Simulation summary

| crystal | symmetry | case | functional | remark | result | experiment |
|---|---|---|---|---|---|---|
| cubic BaTiO3 | Pm-3m | -0.8% uniaxial strain along [110] | GGA-PBE | - | lowest zone-centre optic mode frequency (negative when imaginary) -254.8 cm-1 | - |
| InGaS2 | P4/mmm | - | r²SCAN | - | lowest zone-centre optic mode frequency (negative when imaginary) 41.72 cm-1 | - |
| cubic ZnSeO4 | F-43m, no. 216 | - | GGA-PBEsol | - | lowest zone-centre optic mode frequency (negative when imaginary) -354.9 cm-1 | - |
| orthorhombic Bi2PbZrO6 | Pmm2, no. 25 | - | MACE-MPA-0 (machine-learned potential) | - | lowest zone-centre optic mode frequency (negative when imaginary) -182.3 cm-1 | - |
| rhombohedral CsICl2 | R-3m, no. 166 | +4.5% shear strain between [0001] and [1-100] | r²SCAN | - | lowest zone-centre optic mode frequency (negative when imaginary) 45.84 cm-1 | - |
| monoclinic ordered InP0.625As0.375 | Pm, no. 6 | - | GFN1-xTB (tight binding) | - | lowest zone-centre optic mode frequency (negative when imaginary) 27.39 cm-1 | - |
| tetragonal NbRu2Al | P4/mmm, no. 123 | - | r²SCAN | - | lowest zone-centre optic mode frequency (negative when imaginary) 160.6 cm-1 | - |
| cubic PtIn2 | Fm-3m, no. 225 | +2% biaxial strain in the (001) plane, other dimensions held | PET-OMat-S (machine-learned potential) | - | lowest zone-centre optic mode frequency (negative when imaginary) 110.7 cm-1 | - |
| zinc-blende SiGe | F-43m | -1% biaxial strain in the (001) plane | GFN1-xTB (tight binding) | - | lowest zone-centre optic mode frequency (negative when imaginary) 338.1 cm-1 | - |
| hexagonal GaN | P63/mmc, no. 194 | - | GGA-PBE | - | lowest zone-centre optic mode frequency (negative when imaginary) -48.30 cm-1; average high-frequency dielectric constant 9.464 | GaN (wurtzite, P63mc): electronic permittivity = 5.4 |
| tetragonal Y2Sc5GaN8 | P4/mmm, no. 123 | -2% biaxial strain in the (001) plane | SevenNet-l3i5 (machine-learned potential) | - | lowest zone-centre optic mode frequency (negative when imaginary) -57.29 cm-1 | - |
| rhombohedral ZnZrO3 | R3c, no. 161 | - | SevenNet-0 (machine-learned potential) | - | lowest zone-centre optic mode frequency (negative when imaginary) 80.18 cm-1 | - |
| trigonal B3P2Sb | P3m1, no. 156 | - | GGA-PBE | - | lowest zone-centre optic mode frequency (negative when imaginary) 124.7 cm-1 | - |
| tetragonal YScN2 | P4/mmm, no. 123 | +1.6% uniaxial strain along [110], other dimensions held | PET-MAD-S 1.6 (machine-learned potential) | - | lowest zone-centre optic mode frequency (negative when imaginary) -68.11 cm-1 | - |
| orthorhombic YIn7N8 | Cmmm, no. 65 | - | SevenNet-0 (machine-learned potential) | - | lowest zone-centre optic mode frequency (negative when imaginary) 96.00 cm-1 | - |
| monoclinic Ca4AsNbS8 | C2/m, no. 12 | - | GGA-PBE | - | lowest zone-centre optic mode frequency (negative when imaginary) -216.4 cm-1 | - |
| trigonal NbTa2O6 | P-3m1, no. 164 | -1.2% biaxial strain in the (0001) plane | CHGNet 0.3.0 (machine-learned potential) | - | lowest zone-centre optic mode frequency (negative when imaginary) 85.03 cm-1 | - |
| hexagonal TaP | P-6m2, no. 187 | +1.2% biaxial strain in the (0001) plane | r²SCAN | - | lowest zone-centre optic mode frequency (negative when imaginary) 317.3 cm-1 | - |
| PbZn3SeSTe2 | Cm | - | GGA-PBE | - | lowest zone-centre optic mode frequency (negative when imaginary) 33.37 cm-1 | - |
| monoclinic HfNb3O8 | Cm, no. 8 | - | PET-OMat-S (machine-learned potential) | - | lowest zone-centre optic mode frequency (negative when imaginary) 78.06 cm-1 | - |
| rhombohedral MgSnN2 | R3m, no. 160 | at 5 GPa | GGA-PBE | - | lowest zone-centre optic mode frequency (negative when imaginary) 117.0 cm-1 | - |
| tetragonal Li2SrGa2 | I4/mmm, no. 139 | +3% biaxial strain in the (001) plane, other dimensions held | GGA-PBE | - | lowest zone-centre optic mode frequency (negative when imaginary) 72.94 cm-1 | - |
| rutile SnO2 | P42/mnm | +1% uniaxial strain along [001] | DFT-LDA | - | lowest zone-centre optic mode frequency (negative when imaginary) 55.98 cm-1 | - |
| monoclinic HfGe4SiN8 | C2/m, no. 12 | - | PET-OMat-S (machine-learned potential) | - | lowest zone-centre optic mode frequency (negative when imaginary) 80.16 cm-1 | - |
| tetragonal AlCu | P4/mmm, no. 123 | -1% biaxial strain in the (110) plane | PET-OMAD-S (machine-learned potential) | doubtful: it relaxed to a cell whose proportions differ from the given one's by over 8% | lowest zone-centre optic mode frequency (negative when imaginary) 223.5 cm-1 | - |
| cubic Ge5C3 | P-43m, no. 215 | +1% uniaxial strain along [001] | GGA-PBE | - | lowest zone-centre optic mode frequency (negative when imaginary) 135.9 cm-1 | - |
| monoclinic Sn2ZrGeS4Se4 | C2, no. 5 | - | PET-OMAD-S (machine-learned potential) | - | lowest zone-centre optic mode frequency (negative when imaginary) 39.68 cm-1 | - |
| anatase-type ZrO2 | - | +0.5% uniaxial strain along [001] | GGA-PBEsol | - | lowest zone-centre optic mode frequency (negative when imaginary) 124.9 cm-1; average high-frequency dielectric constant 4.475; directionally averaged long-wavelength refractive index 2.115; double refraction (ne − no) -0.048 | unstrained ZrO2 (baddeleyite, P21/c): size of the birefringence = 0.07 (single crystal, at 589 nm); unstrained ZrO2 (phase not stated): electronic permittivity = 4.8 (refractive index squared), refractive index = 2.19 (average index) |
| tetragonal Pb2ZrTiO6 | P4mm, no. 99 | - | GGA-PBE | - | lowest zone-centre optic mode frequency (negative when imaginary) 33.26 cm-1; average high-frequency dielectric constant 6.237; directionally averaged long-wavelength refractive index 2.498; double refraction (ne − no) -0.089 | PbZr0.5Ti0.5O3 (alloy, P4mm): refractive index = 2.54 (film, ellipsometry at 633 nm); PbZr0.5Ti0.5O3 (perovskite, P4mm): electronic permittivity = 5.64 (film, spectroscopic ellipsometry) |
| orthorhombic ordered Ta0.5Nb0.5Si | Immm, no. 71 | - | PET-OMat-S (machine-learned potential) | - | lowest zone-centre optic mode frequency (negative when imaginary) -95.54 cm-1 | - |
| monoclinic Ag9In2Sn | P2/m, no. 10 | - | MACE-MPA-0 (machine-learned potential) | - | lowest zone-centre optic mode frequency (negative when imaginary) 37.22 cm-1 | - |
| In2Al3P4As | R3m | on the lattice of Ga2Al3P4As | GGA-PBEsol | - | lowest zone-centre optic mode frequency (negative when imaginary) 35.17 cm-1; average high-frequency dielectric constant 9.191; directionally averaged long-wavelength refractive index 3.032; double refraction (ne − no) 0.043 | - |